Q: What does HSE06 hybrid DFT give for tantalum dioxyfluoride (space group #123)?
A: The computed bandgap energy is 3.1 eV.
Measurements on TaO2F (perovskite-type with empty A site, Pm-3m) find a band gap of 4.1 eV (powder, diffuse reflectance).

Task: estimate the r2SCAN meta-GGA result for CsBaRh₄Ge₄ (space group #129).
Answer: density ρ 6.94 g/cc, energy relative to competing phases 7 meV atom⁻¹, cohesion energy 4.65 eV per atom and total density of states (TDOS) at E_F 0.26 per eV per atom

Task: estimate the DFT code (r2SCAN) result for silicon alloyed with 20% germanium and grown at 600 °C with 10^19.5 gallium atoms per cubic centimeter (remark: an upper limit).
Answer: log10 of the compensating charge density in cm⁻³ 12

Task: estimate the r2SCAN+rVV10, averaged at 300 K result for sodium hexachlorostannate (space group #162).
Answer: avg. m_h* 8.49 mₑ

Task: estimate the r2SCAN+D4 result for CuAlTe2 (space group P-42m).
Answer: computed bandgap energy 0.6 eV
Measurements on CuAlTe2 (I-42d) find a band gap of 2.06 eV.

Q: What does r2SCAN meta-GGA give for rubidium dimolybdate (space group #15)?
A: The atomic volume is 19 Å^3/atom.
In the lab, Rb2Mo2O7 (Ama2) shows a volume of 17.76 Å³/atom (293 K, diffraction).

Q: What does G0W0 from r2SCAN (with r2SCAN's spin-orbit coupling added) give for TlBi₂Cl₇ (space group #2)?
A: The computed direct bandgap E_g,dir (G0W0 with SOC) is 4.40 eV and the computed difference between the direct and fundamental band gaps (G0W0+SOC) is 0.10 eV.

Task: estimate the r2SCAN meta-GGA result for Sr₂IrTaO₆ (space group #12).
Answer: ΔH_f -2.7 eV per atom

Q: What does B3LYP-D3(BJ) give for HF with O=C(O)C(Cl)(Cl)Cl, 210 °C, 500 Pa (remark: the pressure is the additive's, beside 1,000 Pa of HF)?
A: The transition state energy E_TS with the helper molecule on nitride is -0.45 eV and the additive-assisted transition-state energy on oxide is 0.22 eV.

Task: estimate the r2SCAN meta-GGA result for Na5Ba2LaO6 (space group Cm).
Answer: atomic volume 17 Å^3/atom

Q: What does DFT (PBE) give for Ce₃In (space group #221)?
A: The total magnetic moment per atom is 0.8 μB per atom.

Q: What does r2SCAN meta-GGA give for PrNi₂Ge₂ (space group #139)?
A: The density ρ is 7.94 g/cc, the energy relative to competing phases is -47 meV atom⁻¹ and the total density of states (TDOS) at E_F is 0.69 per eV per atom.

Task: estimate the r2SCAN meta-GGA result for Y₃Pd₅ (space group #63).
Answer: ΔH_f -0.9 eV per atom

Q: What does r2SCAN meta-GGA give for the Hᵢ defect in Ca₅Pd₂Sb (space group #140)?
A: The interstitial hydrogen binding energy is 0.97 eV, the lattice volume expansion due to a single hydrogen interstitial is -3.9 Å³ and the M_tot(host cell + one H atom) − M_tot(host cell) is 0.00 μ_B.

Q: What does r2SCAN meta-GGA give for Hf₄IrTl (space group #123)?
A: The total magnetic moment per atom is 0.0 μB per atom.

Task: estimate the VASP (r2SCAN) result for −0.08%-strained Si containing 5×10¹⁶ Bi atoms/cm³ (remark: the next with an even envelope).
Answer: level spacing ΔE (ground to next level) 23.5 meV

Task: estimate the r2SCAN meta-GGA result for ordered Ga₀.₂₅Al₀.₇₅AsO₄ (space group #82).
Answer: density ρ 3.01 g/cc, energy relative to competing phases 14 meV atom⁻¹ and cohesion energy 4.97 eV per atom

Task: estimate the DFT code (PBEsol) result for Si: silicon with 3 Si added, in charge state +2, structure 990ee2.
Answer: energy relative to the starting structure 1.29 eV

Task: estimate the RPBE result for the (112) surface of TiCuGe₂ (space group #129) (remark: on (112), nearest to Cu and Ti).
Answer: E_a(NH₃(g) dissociative adsorption, RPBE) 0.28 eV, activation barrier E_a for NH₃(ads) dissociation calculated with the RPBE functional 1.07 eV, E_TS for NH₃ dissociation in RPBE 0.28 eV and DFT-RPBE energy of side-by-side NH₃ dissociation products -0.56 eV

Task: estimate the r2SCAN meta-GGA result for the (311) surface of ThAu₄Pb (space group #216).
Answer: specific surface energy 0.8 J/m^2

Q: What does r2SCAN meta-GGA give for Ca2LaYNi8 (space group R3m)?
A: The atomic volume is 15 Å^3/atom.

Q: What does r2SCAN meta-GGA give for Rh₆Ir₃Au (space group #123)?
A: The atomic volume is 14 Å^3/atom.

Q: What does r2SCAN+rVV10 give for LiCe₂Os (space group #225)?
A: The ΔH_f is 0.0 eV per atom.

Task: estimate the r2SCAN+D4 result for alpha-titanium nitride iodide.
Answer: sliding barrier ΔE_slide 3.23 meV/Å² and interlayer sliding barrier (at the harder gap if there are two) 3.23 meV/Å²